Simulation summary

Calculations on Cs<sub>2</sub>ReCl<sub>6</sub> in No. 225 with HSE03 yield a net magnetic moment of 0.33 μB/atom.

Calculations on CoCu<sub>3</sub>Al<sub>3</sub> in No. 160 (+2.4% (0001) biaxial strain, out-of-plane dimension fixed) with DFT-LDA yield a net magnetic moment of 0.07 μB/atom.

Calculations on GdCrB<sub>3</sub>C in No. 55 with PBE+U yield a net magnetic moment of 0.00 μB/atom.

Calculations on CuCr2S2Te2 in Cm (-2.25% biaxial strain in the (100) plane) with HSE06 hybrid DFT yield a net magnetic moment of 0.80 μB/atom.

Calculations on InCrO3 in Pnma with PBE+U yield a net magnetic moment of 0.00 μB/atom.

With DFT (PBE), we obtain for PdFe in No. 221 (remark: not the ground state) a net magnetic moment of 1.73 μB/atom. Experiment gives Fe0.5Pd0.5 (alloy, Fm-3m) a saturation moment per atom of 1.586 μB.

With DFT (PBEsol), we obtain for Fe<sub>4</sub>Co<sub>3</sub>Pd in No. 123 a net magnetic moment of 2.10 μB/atom.

With SCAN, we obtain for TiNbO<sub>4</sub> in No. 115 a net magnetic moment of 0.17 μB/atom.